Compound  Symmetry  experimental value  Method  Remark  Formation energy [eV/atom]
Al<sub>2</sub>Ba<sub>3</sub>O<sub>9</sub>Sc  P-3m1  -  GGA-PBEsol  -  -2.7
La<sub>3</sub>Mg<sub>4</sub>Tb  P4/mmm  -  GGA-PBEsol  -  -0.1
Nb<sub>2</sub>Ni  Fmmm  -  GGA-PBEsol  -  -0.1
Br<sub>4</sub>Cl<sub>2</sub>Ge<sub>3</sub>  P-3m1  -  rev-vdW-DF2  -  -0.8
Al<sub>2</sub>CoFeIr<sub>2</sub>Mn<sub>2</sub>  P-4m2  -  GGA-PBEsol  -  -0.4
SSn<sub>2</sub>Te  P4/mmm  -  GGA-PBEsol  -  -0.3
Ba<sub>3</sub>GeS<sub>4</sub>  P4/mmm  -  rSCAN  -  -1.7
Ba2PdHg3Ga4  P-4m2  -  MS1  doubtful: it includes the strain energy of another functional's geometry  -0.5
BiPt<sub>8</sub>Sc<sub>2</sub>  P4/mmm  -  SevenNet-l3i5 (machine-learned potential)  -  -0.8
Co<sub>5</sub>Mo  Cmmm  -  LDA  doubtful: it includes the strain energy of another functional's geometry  0.0
Ag<sub>2</sub>In<sub>2</sub>STe<sub>3</sub>  C2  -  GGA-PBEsol  -  -0.3
CsNbS<sub>4</sub>Tl<sub>2</sub>  I-42m  -  GGA-PBEsol  -  -0.8
portlandite (CaH<sub>2</sub>O<sub>2</sub>)  -  formation enthalpy = -235.5 kcal/mol, or -2.042 eV/atom (CdI2 type, 298 K)  MS1  doubtful: it includes the strain energy of another functional's geometry  -1.9
Ag<sub>3</sub>C<sub>6</sub>CoN<sub>6</sub>  P-31m  -  revTPSS  doubtful: it includes the strain energy of another functional's geometry  0.4
GaMnNbRu  F-43m  -  r2SCAN+rVV10  doubtful  -0.3
Ir<sub>3</sub>Mg<sub>4</sub>Pd<sub>3</sub>Ta<sub>2</sub>  P4/mmm  -  PET-OMat-S (machine-learned potential)  -  -0.5
NbPd<sub>4</sub>Ti  C2/m  -  GGA-PBEsol  -  -0.5
Ta2Nb2TiN5  P-6m2  -  r²SCAN  -  -1.4
Ag<sub>2</sub>CuInS<sub>4</sub>  Aem2  -  HSE  doubtful: it includes the strain energy of another functional's geometry  -0.2
GaGeSb  P-3m1  -  GGA-PBEsol  -  0.0
VGeO4  I-4  -  GGA-PBEsol  -  -1.9
S<sub>2</sub>Se<sub>2</sub>TiW  P3m1  -  rev-vdW-DF2  -  -0.9
AuMo<sub>3</sub>  Pm-3n  -  GGA-PBEsol  -  0.1
Cu<sub>4</sub>Fr<sub>3</sub>Rb  Pmmm  -  r²SCAN  -  0.6
AlC<sub>3</sub>Ge<sub>2</sub>NSi  Pm  -  r2SCAN+D3(BJ)-ATM  -  -0.2
rhombohedral V2GaC  R-3m, rhombohedral  -  r²SCAN  -  -0.5
Sb<sub>2</sub>O<sub>3</sub> (antimony trioxide)  C2/m  Sb4O6 (solid I): formation enthalpy = -1417.1 kJ/mol (298 K)  rev-vdW-DF2  -  -1.3
Ga<sub>2</sub>Ru  P4/mmm  Ga2Ru (Fddd): formation enthalpy = -123 kJ/mol, or -0.4249 eV/atom (powder, high-temperature direct synthesis calorimetry)  HSE  -  -0.4
TiRu2Al5  Pmmm  -  rMS-RPBEl  -  -0.4
Rb2Au6SnPb  R3m  -  WC  doubtful: it includes the strain energy of another functional's geometry  -0.1
In4AlP3Sb2  I-4m2  -  r²SCAN  -  -0.3
Ag<sub>4</sub>In<sub>3</sub>Sb  Cmmm  -  PET-OMat-S (machine-learned potential)  -  0.1